DFT results

According to hybrid DFT (HSE06), Mg$_{2}$Sn$_{2}$Pb$_{4}$Te$_{3}$S$_{5}$ (#1) has an enthalpy of formation of -0.60 eV per atom.
At the HSE06+D3 level, a sheet of SnPtSSe3 (Cm) (1 layer) (remark: doubtful) shows an E$_{vac}$ − E$_{VBM}$ of 6.26 eV.
According to HISS, a PdHfSi(10$\bar{1}$0) slab (#189) (slab thickness = 13.2 Å) (remark: doubtful: it includes the strain energy of another functional's geometry) has a surface energy σ of 2.11 J m⁻².
At the hybrid DFT (HSE06) level, a Pb-on-Mg substitution in MgCa$_{4}$Ba (#123) (site fraction 1/4) (remark: doubtful: it includes the strain energy of another functional's geometry) shows a substitution energy of -1.46 eV.
At the SevenNet-0 (machine-learned potential) level, Pb3CdSSe3 (Cm) shows an enthalpy of formation of -0.54 eV per atom.
According to DFT-PBEsol, a Ni-on-Pd substitution in In$_{4}$PdSr (#11) (site fraction 1/4) has a substitution energy of 0.84 eV.
According to DFT (r2SCAN), a HfAs(010) slab (#63) (slab thickness = 9.7 Å) has a density of electronic states g(E) within roughly 0.2 eV on either side of the Fermi level of 0.564 states/eV per atom.
According to r2SCAN+rVV10, a Te-on-Mg substitution in trirutile Ta$_{2}$MgO$_{6}$ (site fraction 1/4) (remark: doubtful: the moment doesn't fit the electron count, so bands are partly filled on this k-mesh) has a theoretical largest gap near E$_{F}$ of 2.180 eV and a theoretical gap between the highest occupied and lowest unoccupied levels of 0.000 eV. In experiments on Ta2MgO6 (P42/mnm), the optical gap is 4.28 eV (at an unstated temperature, from the absorption edge in transmission, on a single crystal).
According to DFT-PBEsol, a Co$_{3}$FeGe(010) slab (#63) (slab thickness = 14.1 Å) has an E$_{vac}$ − E$_{F}$ of 4.47 eV.
According to DFT (r2SCAN), a neutral La vacancy defect in RuLa$_{2}$N$_{3}$ (#71) (simulation box of 30 atoms) has an average displacement of first-nearest-neighbor atoms away from the defect site of 0.157 Å and a maximum change in position of a host atom of 0.258 Å.
At the hybrid DFT (HSE06) level, a neutral Al vacancy defect (site 4 of 6) in Al$_{8}$As$_{3}$Sb$_{5}$ (#6) (64-atom supercell, referenced to the pure elements) (remark: doubtful: it includes the strain energy of another functional's geometry) shows a formation energy E$_{f}$ of 3.58 eV.
At the SOGGA level, a neutral B interstitial defect in RhIr$_{3}$Nb$_{4}$ (#47) (simulation box of 32 atoms) shows a density of electronic states g(E) within roughly 0.4 eV on either side of the Fermi level of 0.745 states/eV per atom.
At the HSE12 level, a nanosheet of SnZrHfS$_{6}$ (#146) (3-layer-thick film) shows an E$_{vac}$ − E$_{CBM}$ of 5.64 eV.
According to DFT (LDA), YNpSb2 (P4/mmm) has a density of electronic states g(E) within roughly 0.4 eV on either side of the Fermi level of 2.032 states/eV per atom, a spin polarization P close to the Fermi level of 90.04 % and a maximum site-projected spin moment of 3.716 μ_B.
At the DFT-PBEsol level, a Sb-on-As substitution in Ni$_{2}$LaBaAs$_{2}$ (#164) (site fraction 1/8) shows a density of electronic states g(E) within roughly 0.4 eV on either side of the Fermi level of 0.669 states/eV per atom.
At the MACE-MPA-0 (machine-learned potential) level, a Zn-on-Ag substitution (site 1 of 2) in SnAg$_{2}$BaSe$_{3}$Te (#1) (site fraction 1/8) shows a substitution energy of -0.33 eV.